LaZnB5O10 (P21/c): theory against experiment

Volume
- calculated, DFT-r2SCAN: 9.36 Å³/atom
- expt.: 9.43 Å³/atom (295 K, diffraction)